Calculated properties

Sb₂Te₃ (antimony(III) telluride), 2D sheet by DFT-PBE => average in-plane Young's modulus of the sheet 59.77 N/m
PtMn₃O in No. 115, -0.8% [110] uniaxial strain by DFT-PBEsol => electronic density of states near the Fermi level (within about 0.4 eV) 0.938 states/eV per atom, largest local magnetic moment (spin contribution) 2.723 μB, ΔE vs. the undeformed cell 0.475 meV/atom, uniaxial stress (+ tensile, − compressive) -1.528 GPa
4H-SiC in P63mc, +1% uniaxial strain along [11-20] by LAK => volume 10.5 Å3/atom; vs experiment: unstrained SiC (24-layer polytype, R3m): volume 10.37 Å³/atom (diffraction)
TiNbSi₄ in No. 12, biaxially strained by -0.75% in the (001) plane by DFT-r2SCAN => maximum first-shell Si–neighbour separation r_max 2.815 Å, relative change in the (001) interplanar spacing 0.468 %